| crystal | symmetry | system | functional | remark | result | expt. |
|---|---|---|---|---|---|---|
| 3R-WS2 | R3m | - | rev-vdW-DF2 | doubtful: two programs disagree under rev-vdW-DF2 | lattice thermal conductivity along the c axis at 300 K 3.413 W/(m K) | WS2 (P63/mmc): thermal conductivity 2.9 W/(m K) (along c, 295 K, frequency-domain thermoreflectance) |
| Cd3In3Bi3SeS2 | Cm | - | PET-OMat-S (machine-learned potential) | - | energy of formation -0.23 eV per atom | - |
| Cr2Ti | Fd-3m | +3% (001) biaxial strain | DFT (r2SCAN) | - | lowest optical phonon at the zone centre (negative if imaginary) 217.7 cm⁻¹ | - |
| Ga5N2As3 | I-4m2 | - | DFT (r2SCAN) | - | density 5.728 g/cm³; mean distance to the nearest neighbour 2.224 Å; lattice constant a 3.713 Å; lattice constant c 25.30 Å; mean distance from the N site to its 4 nearest neighbours 2.070 Å | - |
| B2 AlIr | Pm-3m | [001] axis strained uniaxially by -1.5% | DFT (r2SCAN) | - | density of states within about 0.2 eV of the Fermi level 0.278 states/eV per atom; mean Fermi velocity 3.514 10⁵ m/s; energy relative to the unstrained cell 2.938 meV/atom; uniaxial stress, positive in tension -4.912 GPa | - |
| PtIrRuV | Pmmm | lattice fixed to that of VFeIrPt | DFT (r2SCAN) | - | calculated band gap 0.00 eV | - |
| AgLaO | P4/nmm | - | WC | - | lowest optical phonon at the zone centre (negative if imaginary) 46.80 cm⁻¹ | - |
| ordered Zr0.75Ti0.25F2 | R3m | - | rVV10 | - | hole mass (harmonic mean over directions) 1.194 m_e; shear modulus (Hill average) 37.56 GPa; Young's modulus (Hill average) 92.28 GPa; elastic constant C11 222.3 GPa; elastic constant C12 42.30 GPa; elastic constant C13 19.71 GPa | - |
| chalcopyrite SnZnAs2 | I-42d | [001] axis strained uniaxially by -1.6% | evGW0@r²SCAN | - | calculated band gap 0.62 eV | unstrained SnZnAs2 (I-42d): band gap 0.73 eV |
| WGe | P2_13 | [111] axis strained uniaxially by -4.5% | hybrid DFT (HSE06) | - | volume 15.0 Å³ per atom | - |
| Cs4NaLi3Se4 | I-42m | - | mBJ | - | hole mass (harmonic mean over directions) 1.377 m_e | - |
| Cu2BeSiS4 | I-42m | +1% (100) biaxial strain | DFT (r2SCAN) | - | lattice constant c 10.70 Å; density 3.626 g/cm³; mean distance to the nearest neighbour 2.187 Å; shortest distance from Si to its first shell of neighbours 2.162 Å; longest distance from Si to its first shell of neighbours 2.162 Å; strain normal to the (100) plane -1.120 % | - |
| ordered In0.5GaAl0.5O3 | R-3 | - | PET-OMat-S+D3(BJ) (machine-learned potential) | - | elastic constant C44 67.53 GPa; Poisson's ratio (Hill average) 0.272; longitudinal speed of sound in a polycrystal 7.106 km/s; transverse speed of sound in a polycrystal 3.978 km/s; elastic Debye temperature 598.1 K | - |
| InBaLiSb2 | I-4m2 | - | PET-OMat-S (machine-learned potential) | - | elastic constant C44 8.74 GPa; Poisson's ratio (Hill average) 0.318; longitudinal speed of sound in a polycrystal 3.031 km/s; transverse speed of sound in a polycrystal 1.565 km/s; elastic Debye temperature 166.4 K | - |
| AlZnTi | P-6m2 | lattice fixed to that of TiZnGa | hybrid DFT (HSE06) | - | calculated band gap 0.00 eV | - |
| Ca4BiS2I | I4/mmm | - | PET-OMat-S (machine-learned potential) | - | shear modulus (Hill average) 25.13 GPa; Young's modulus (Hill average) 62.12 GPa; elastic constant C11 91.10 GPa; elastic constant C12 17.61 GPa; elastic constant C13 14.85 GPa; elastic constant C33 77.13 GPa | - |
| Hf2Nb4CN5 | P3m1 | - | DFT-PBEsol | - | lowest optical phonon at the zone centre (negative if imaginary) 86.50 cm⁻¹ | - |
| Co2Ru3W | P-6m2 | - | hybrid DFT (HSE06) | - | net moment 1.06 μB per atom | - |
| Ga4AlSr | P6/mmm | lattice fixed to that of SrMgGa4 | HISS | - | calculated band gap 0.00 eV | - |
| Ca3Sb2S4Te2 | R-3m | -1.5% (0001) biaxial strain | MACE-MPA-0+D3(BJ) (machine-learned potential) | - | lowest optical phonon at the zone centre (negative if imaginary) 30.98 cm⁻¹ | - |
| HfSi | Cmcm | - | DFT-PBEsol | - | volume 16.6 Å³ per atom | HfSi (Pnma): volume 16.97 Å³/atom (diffraction) |
| ordered Ga0.5Al0.5N | R3m | - | optB88-vdW | - | volume 11.1 Å³ per atom | - |
| HfGeO4 | I4_1/amd | - | DFT (r2SCAN) | - | density 7.515 g/cm³; mean distance to the nearest neighbour 1.804 Å; lattice constant a 6.671 Å; lattice constant c 6.258 Å; mean distance from Hf to its 8 nearest neighbours 2.202 Å | - |
| Zn2SiS4 | Fd-3m | - | DFT-PBEsol | - | volume 17.5 Å³ per atom | - |